Rb4ThMo4O16 (C2/c): calculated and measured properties

Volume: calculated: DFT-r2SCAN 17.92 Å³/atom | expt.: 17.84 Å³/atom (293 K, diffraction)